{"formula": "Cs3Na6SbAs2O12", "sg": "#23", "xc": "r2SCAN meta-GGA", "E_form [eV/atom]": -1.8}
{"formula": "Cr3Al2B2", "sg": "Cmmm", "case": "-1% biaxial strain in the (001) plane", "xc": "r2SCAN meta-GGA", "remark": "not the ground state", "longest Al–neighbour distance in the first coordination sphere [Å]": 2.241, "out-of-plane strain normal to (001) [%]": 0.584}
{"formula": "VAl2Fe", "sg": "#139", "xc": "DFT (PBEsol)", "mean density of states in a window of roughly ±0.4 eV centred on E_F [states/eV per atom]": 0.852, "spin polarization near E_F [%]": 6.47, "highest spin magnetic moment among all atomic sites [Bohr magnetons]": 1.863}
{"formula": "Bi3Se4", "sg": "#166", "case": "biaxial ε_∥ = -2%, (0001) plane", "measured": "unstrained Bi3Se4 (R-3m): volume = 29.67 Å³/atom (diffraction)", "xc": "DFT-LDA", "V/N [Å³ per atom]": 27}
{"formula": "CsFeI3", "sg": "#194", "case": "magnetic ordering: ferromagnetic", "xc": "WC", "net spin moment [μB/atom]": 0.8}
{"formula": "InAlPSb", "sg": "#11", "xc": "DFT (PBEsol)", "B_0 [GPa]": 41}
{"formula": "Ir3Ni3Ge2Si2", "sg": "#8", "xc": "PET-OMat-S (machine-learned potential)", "E_form [eV/atom]": -0.3}
{"formula": "HF3", "sg": "#11", "xc": "DFT-LDA", "remark": "doubtful: it relaxed to a cell whose proportions differ from the given one's by over 8%", "V/N [Å³ per atom]": 9}
{"formula": "B2AsSb", "sg": "R3m", "xc": "DFT-LDA", "V/N [Å³ per atom]": 15}
{"formula": "ZrTe2", "sg": "P63mc", "case": "+3.6% uniaxial strain along [11-20], other dimensions held", "xc": "r2SCAN+rVV10", "mean density of states in a window of roughly ±0.2 eV centred on E_F [states/eV per atom]": 0.210}
{"formula": "PbCrS2", "sg": "#129", "xc": "DFT (PBEsol)", "density ρ [g/cm^3]": 6.328, "mean nearest-neighbour (NN) spacing [Å]": 2.451, "lattice parameter a [Å]": 4.429, "c lattice constant [Å]": 8.652, "⟨d⟩ from the Pb site to its 14 NNs [Å]": 3.440}
{"formula": "PdAuCu3In", "sg": "#156", "xc": "r2SCAN-L", "mean density of states in a window of roughly ±0.2 eV centred on E_F [states/eV per atom]": 0.334}
{"formula": "TaRuPd4", "sg": "#216", "xc": "MS-B86bl", "V/N [Å³ per atom]": 15}
{"formula": "Mo2Sb3", "sg": "#167", "xc": "HSE12", "mean density of states in a window of roughly ±0.2 eV centred on E_F [states/eV per atom]": 0.606}
{"formula": "MnFe3Te4", "sg": "#111", "xc": "HSE06 hybrid DFT", "highest spin magnetic moment among all atomic sites [Bohr magnetons]": 4.125}
{"formula": "ordered Ge0.25Sn0.75O2", "sg": "#10", "xc": "DFT (PBEsol)", "electron effective mass [m_0]": 0.18}